lautite (CuAsS) [Pnma], (100) surface, 5.6 Å film | DFT-r2SCAN | CBM depth below vacuum 4.13 eV
Si2N2O [Cmc21], (010) surface, 5.5 Å film | PBE0@PBE | CBM depth below vacuum 2.99 eV
SnS₂ [Fd3̄m], (001) face, slab thickness = 5.3 Å | DFT (LDA) | CBM depth below vacuum 5.03 eV; vs measured: SnS2 (2H polytype, hexagonal layered, P-3m1): electron affinity 4.16 eV (single crystal, (001) face, 300 K, IPES and XPS secondary electron cut-off)
Ge2SSe [P21/m], sheet, 2 layers | MS2 | CBM depth below vacuum 3.47 eV
SnGeO₄ [Cmmm], (010) face, slab thickness = 13.1 Å | BLYP | CBM depth below vacuum 6.31 eV
Ruddlesden-Popper Ba2PbO4 [I4/mmm], (001) surface, 13.3 Å film | HSE06@PBE | CBM depth below vacuum 2.35 eV
CaBrCl [P2/m], (110) face, slab thickness = 10.6 Å | DFT-PBEsol | CBM depth below vacuum 2.35 eV
3R-WS₂, 2D slab, 3 monolayers | DFT (LDA) (remark: doubtful) | CBM depth below vacuum 4.14 eV
orthorhombic MgSiN₂, (010) face, slab thickness = 16.2 Å | HSE06@PBE | CBM depth below vacuum 2.08 eV
CdCl₂ [R3̄m], 2D slab, 2 monolayers | PBE+D3(BJ) | CBM depth below vacuum 4.19 eV
BaTeO₃ [P2₁/m], (001) face, slab thickness = 6.8 Å | SCAN | CBM depth below vacuum 1.27 eV
α-SnSe [Pnma], sheet, 1 layer | DFT-r2SCAN | CBM depth below vacuum 3.28 eV; vs measured: SnSe (orthorhombic (GeS-type, Pnma)): electron affinity 4.03 eV ((100) face, photoemission plus optical absorption)
TeSe [C2], (100) surface, 11.1 Å film | DFT-PBE | CBM depth below vacuum 5.00 eV
Te8Se [C2], (100) surface, 3.7 Å film | DFT-PBEsol | CBM depth below vacuum 3.99 eV
4H-ZnS, (112̄0) face, slab thickness = 5.7 Å | DFT-PBEsol | CBM depth below vacuum 3.47 eV; vs measured: ZnS (phase not stated): electron affinity 3.8 eV
perovskite LaScO₃, (001) face, slab thickness = 5.6 Å | DFT-PBEsol | CBM depth below vacuum 2.15 eV
BaSnS₂, (010) thin film, thickness ≈ 12 Å, Sr substituted for the outermost Ba | HSE06@PBE | CBM depth below vacuum 2.05 eV
ZnSnSb2 [I-42d], (110) surface, 8.9 Å film | DFT-PBEsol | CBM depth below vacuum 4.47 eV
BiSbSe₂Te [R3̄m], 2D slab, 3 monolayers | TPSS | CBM depth below vacuum 4.76 eV
Hf3S5Te, sheet | DFT-PBE | CBM depth below vacuum 4.92 eV
InGaAs₂ [P3m1], (112̄0) face, slab thickness = 6.2 Å | DFT (LDA) | CBM depth below vacuum 4.63 eV
orthorhombic Sb₂Se₃, 2D slab, 2 monolayers | PBE0@PBE | CBM depth below vacuum 3.81 eV; vs measured: Sb2Se3 (Pnma): electron affinity 4.15 eV
ferroelectric orthorhombic HfO₂, (100) face, slab thickness = 10.4 Å | HSE06@PBE (remark: doubtful: a label or description may not fit the structure that was computed) | CBM depth below vacuum 2.43 eV; vs measured: HfO2 (phase not stated): electron affinity 2.7 eV
CuSi₂N₃ [Cmc2₁], (110) face, slab thickness = 9.5 Å | DFT-r2SCAN | CBM depth below vacuum 2.24 eV